Computed values

Crystal	Space group	System	Method	Remark	Result	lab value
TaTiSi4	F222	(110) surface, 8.3 Å film	GGA-PBEsol	-	D(E) averaged from about 0.2 eV below to about 0.2 eV above EF 0.548 states/eV per atom	-
monoclinic ordered Pt2Ge0.5Si0.5	C2/m, no. 12	-	GGA-PBE	-	D(E) averaged from about 0.2 eV below to about 0.2 eV above EF 0.256 states/eV per atom	-
orthorhombic ordered NiGe0.5Si0.5(100) surface	Pmn21, no. 31	6.7 Å thick film	GGA-PBEsol	-	D(E) averaged from about 0.2 eV below to about 0.2 eV above EF 0.435 states/eV per atom	-
orthorhombic RhRu2(001) surface	Cmcm, no. 63	10.7 Å thick film	optB88-vdW	-	D(E) averaged from about 0.2 eV below to about 0.2 eV above EF 1.315 states/eV per atom	-
h-Al2Ti(010) surface	-	6.1 Å thick film	GGA-PBEsol	doubtful: the k-mesh, or the interpolation on it, may be too coarse	D(E) averaged from about 0.2 eV below to about 0.2 eV above EF 0.426 states/eV per atom	-
monoclinic CuAl(100) surface	C2/m, no. 12	3.8 Å thick film	r²SCAN	-	D(E) averaged from about 0.2 eV below to about 0.2 eV above EF 0.496 states/eV per atom	-
trigonal platinum diarsenide(11-20) surface	P-3m1, no. 164	7.2 Å thick film	GGA-PBE	-	D(E) averaged from about 0.2 eV below to about 0.2 eV above EF 0.537 states/eV per atom	-
YSi2	P6/mmm	(11-20) surface, 10.2 Å film	r²SCAN	-	D(E) averaged from about 0.2 eV below to about 0.2 eV above EF 0.352 states/eV per atom	-
cubic Sn3Y	Pm-3m, no. 221	-	optB86b-vdW	doubtful: the k-mesh, or the interpolation on it, may be too coarse	D(E) averaged from about 0.2 eV below to about 0.2 eV above EF 0.499 states/eV per atom	-
CuO	P42/mmc	-	GGA-PBE	-	D(E) averaged from about 0.2 eV below to about 0.2 eV above EF 0.551 states/eV per atom; avg. Fermi velocity vF 2.969 10⁵ m/s	-
rhombohedral manganese selenophosphate	R-3, no. 148	-	RPBE	not the ground state	D(E) averaged from about 0.2 eV below to about 0.2 eV above EF 0.386 states/eV per atom; spin polarization near the Fermi level 45.06 %; maximum local spin moment 4.012 μ_B	ordered moment = 3.6 μB (for Mn, 1.5 K, neutron powder diffraction)
nickel monogermanide	-	(001)-cut slab, approximately 12 Å thick	LDA	-	D(E) averaged from about 0.2 eV below to about 0.2 eV above EF 0.458 states/eV per atom	-
rhombohedral HgSiCSe	R3m, no. 160	2D slab, 3 layers thick	PBE+D3(BJ)	-	D(E) averaged from about 0.2 eV below to about 0.2 eV above EF 0.349 states/eV per atom	-
orthorhombic NbTiSi4(110) surface	F222, no. 22	6.2 Å thick film	GGA-PBE	-	D(E) averaged from about 0.2 eV below to about 0.2 eV above EF 0.594 states/eV per atom	-
orthorhombic PtTiSi2(100) surface	Pmn21, no. 31	8.0 Å thick film	RPBE	-	D(E) averaged from about 0.2 eV below to about 0.2 eV above EF 0.483 states/eV per atom	-
hexagonal AgCo(11-20) surface	P-6m2, no. 187	4.1 Å thick film	RPBE	-	D(E) averaged from about 0.2 eV below to about 0.2 eV above EF 0.990 states/eV per atom; spin polarization near the Fermi level -62.91 %; maximum local spin moment 1.964 μ_B	-
tetragonal Al4CuIr(100) surface	I422, no. 97	6.0 Å thick film	GGA-PBEsol	doubtful	D(E) averaged from about 0.2 eV below to about 0.2 eV above EF 0.354 states/eV per atom	-
Ni2SeS	P-6m2	(11-20) surface, 3.6 Å film	GGA-PBE	-	D(E) averaged from about 0.2 eV below to about 0.2 eV above EF 1.017 states/eV per atom	-
rammelsbergite (nickel diarsenide)	-	(100) slab, 9.3 Å thick film	r²SCAN	-	D(E) averaged from about 0.2 eV below to about 0.2 eV above EF 0.286 states/eV per atom	-
tellurium	-	(0001)-cut slab, approximately 12 Å thick, with Se on the outermost Te sites	revPBE	doubtful	D(E) averaged from about 0.2 eV below to about 0.2 eV above EF 0.084 states/eV per atom	-
orthorhombic ordered Ta0.5Nb0.5N(100) surface	Imm2, no. 44	7.3 Å thick film	r²SCAN	-	D(E) averaged from about 0.2 eV below to about 0.2 eV above EF 0.446 states/eV per atom	-
orthorhombic NiPdGe2(110) surface	Pmm2, no. 25	4.8 Å thick film	r²SCAN	doubtful	D(E) averaged from about 0.2 eV below to about 0.2 eV above EF 0.312 states/eV per atom	-
Nb2TaCN2	I4mm	-	GGA-PBEsol	-	D(E) averaged from about 0.2 eV below to about 0.2 eV above EF 0.450 states/eV per atom	-
cubic nickel antimonide sulfide(001) surface	P213, no. 198	5.9 Å thick film	r²SCAN	-	D(E) averaged from about 0.2 eV below to about 0.2 eV above EF 0.592 states/eV per atom	-